formula, symmetry, theory, theoretical bandgap [eV], observed
cesium tin bromide CsSn2Br5, "I4/mcm, tetragonal", PBEsol, 2.28, "optical gap 3.3 eV (powder, diffuse reflectance)"